Calculated properties

At the LDA level, GaMoAs (space group I4mm) (+0.8% biaxial strain in the (110) plane) shows an electronic density of states near the Fermi level (within about 0.2 eV) of 0.239 states/eV per atom, a ⟨vF⟩ of 3.645 10⁵ m/s, a strain energy of 2.474 meV atom⁻¹ and a mean in-plane stress (negative in compression) of 3.224 GPa. At the PBEsol+D3(BJ) level, GaAlIn2N3As (space group Cm) shows an electronic density of states near the Fermi level (within about 0.2 eV) of 0.108 states/eV per atom. At the LDA level, YSc4N5 (space group I4/mmm) (-0.5% uniaxial strain along [001]) shows an electronic density of states near the Fermi level (within about 0.2 eV) of 0.030 states/eV per atom. According to PBEsol, hafnium(III) nitride (space group Fm-3m) (on the lattice of TiN) has an electronic density of states near the Fermi level (within about 0.2 eV) of 0.253 states/eV per atom and a ⟨vF⟩ of 12.54 10⁵ m/s. According to r2SCAN+D3(BJ), Sn5C3 (space group P-43m) has an electronic density of states near the Fermi level (within about 0.2 eV) of 0.169 states/eV per atom. According to PBE+D3(BJ), Cu3ZnO4 (space group I4mm) (on the lattice of ZnSn3O4) has an electronic density of states near the Fermi level (within about 0.2 eV) of 0.377 states/eV per atom. At the revTPSS level, B2 platinum manganese (remark: not the ground state) shows an electronic density of states near the Fermi level (within about 0.2 eV) of 0.524 states/eV per atom, a ⟨vF⟩ of 6.493 10⁵ m/s, a degree of spin polarisation around EF of -38.08 % and a largest on-site spin moment of 3.879 μB. Experiment gives MnPt (P4/mmm) an ordered moment of 4.3 μB (powder, for Mn, 295 K, neutron diffraction). At the vdW-DF-C09 level, PdAuBi8 (space group C222) shows an electronic density of states near the Fermi level (within about 0.2 eV) of 0.582 states/eV per atom. According to r2SCAN, TaNbC2 (space group Pmm2) has an electronic density of states near the Fermi level (within about 0.2 eV) of 0.792 states/eV per atom. According to PBEsol, PdTiGe (space group P-62m) (-1% uniaxial strain along [11-20]) has an electronic density of states near the Fermi level (within about 0.2 eV) of 0.504 states/eV per atom, a strain energy of 0.903 meV atom⁻¹ and an applied uniaxial stress (σ > 0 for tension) of -1.694 GPa. According to vdW-DF, Sn2NiPd (space group Pmn21) has an electronic density of states near the Fermi level (within about 0.2 eV) of 0.366 states/eV per atom. At the PBEsol level, TiNbCu4 (space group Amm2) shows an electronic density of states near the Fermi level (within about 0.2 eV) of 0.636 states/eV per atom. According to LDA, Zr2Mo3C3Sn2 (space group P3m1) has an electronic density of states near the Fermi level (within about 0.2 eV) of 0.678 states/eV per atom. According to PBE, CoIrRuNb (space group Pmmm) has an electronic density of states near the Fermi level (within about 0.2 eV) of 0.797 states/eV per atom and a ⟨vF⟩ of 4.200 10⁵ m/s. According to r2SCAN, SrLi2Ga (space group R-3m) has an electronic density of states near the Fermi level (within about 0.2 eV) of 0.514 states/eV per atom and a ⟨vF⟩ of 4.438 10⁵ m/s. According to PBEsol, VZrN2 (space group P-6m2) has an electronic density of states near the Fermi level (within about 0.2 eV) of 0.484 states/eV per atom. At the WC level, Co3Ni (space group P-6m2) shows an electronic density of states near the Fermi level (within about 0.2 eV) of 0.963 states/eV per atom, a ⟨vF⟩ of 3.034 10⁵ m/s, a degree of spin polarisation around EF of -67.15 % and a largest on-site spin moment of 1.661 μB. At the vdW-DF level, SnInNi2 (space group P4mm) (at 4 GPa) shows an electronic density of states near the Fermi level (within about 0.2 eV) of 0.419 states/eV per atom and a ⟨vF⟩ of 5.837 10⁵ m/s. At the PBEsol level, ReMoS2Te2 (space group P3m1) (+0.8% biaxial strain in the (0001) plane) shows an electronic density of states near the Fermi level (within about 0.2 eV) of 0.444 states/eV per atom. At the WC level, tetragonal barium iron arsenide (-1.5% biaxial strain in the (001) plane) (remark: doubtful) shows an electronic density of states near the Fermi level (within about 0.2 eV) of 0.733 states/eV per atom. At the PBEsol level, Ni2CoFe (space group R3m) (at 3 GPa) shows an electronic density of states near the Fermi level (within about 0.2 eV) of 1.196 states/eV per atom, a degree of spin polarisation around EF of -73.78 % and a largest on-site spin moment of 2.728 μB. According to PBEsol, ScLa2O2 (space group I4/mmm) (remark: doubtful: a missing or small moment may come from starting with too little spin, or none) has an electronic density of states near the Fermi level (within about 0.2 eV) of 1.782 states/eV per atom. According to PBE, PbLiN (space group P42/mmc) (at 3 GPa) has an electronic density of states near the Fermi level (within about 0.2 eV) of 0.245 states/eV per atom. According to PBE, In2PdNi3 (space group I4mm) has an electronic density of states near the Fermi level (within about 0.2 eV) of 0.518 states/eV per atom. At the PBE level, CoPt3GeSi3 (space group Pm) (+2% biaxial strain in the (010) plane) shows an electronic density of states near the Fermi level (within about 0.2 eV) of 0.306 states/eV per atom, a strain energy of 7.956 meV atom⁻¹ and a mean in-plane stress (negative in compression) of 4.224 GPa. According to rev-vdW-DF2+U, CuSr2O2Br2 (space group I4/mmm) (+0.75% uniaxial strain along [001]) has an electronic density of states near the Fermi level (within about 0.2 eV) of 0.119 states/eV per atom. According to r2SCAN, InHg2AgY4 (space group R-3m) (+1.12% shear strain between [0001] and [11-20]) has an electronic density of states near the Fermi level (within about 0.2 eV) of 0.745 states/eV per atom, a strain energy of 0.296 meV atom⁻¹ and a σ_shear of 0.311 GPa. At the PBE level, CuCa2SbO4 (space group P4/mmm) (at 20 GPa) shows an electronic density of states near the Fermi level (within about 0.2 eV) of 0.173 states/eV per atom. According to PBE, PdCoMn (space group I4mm) has an electronic density of states near the Fermi level (within about 0.2 eV) of 1.202 states/eV per atom, a ⟨vF⟩ of 2.460 10⁵ m/s, a degree of spin polarisation around EF of -13.66 % and a largest on-site spin moment of 3.292 μB. At the LDA+SOC level, fcc platinum shows an electronic density of states near the Fermi level (within about 0.2 eV) of 1.625 states/eV per atom and a ⟨vF⟩ of 3.931 10⁵ m/s. At the PBEsol level, Ni3AuIn2 (space group I4mm) shows an electronic density of states near the Fermi level (within about 0.2 eV) of 0.660 states/eV per atom. At the LDA level, Zn2CuO3 (space group P3m1) shows an electronic density of states near the Fermi level (within about 0.2 eV) of 0.520 states/eV per atom.